ordered Zr₀.₅Ti₀.₅O₂ (Pmmm), +1.2% uniaxial strain along [010] / PBE0 / calculated band gap: 4.14 eV; vs measured: unstrained Zr0.5Ti0.5O2 (alloy, Pbcn): band gap = 3.65 eV (diffuse reflectance at room temperature)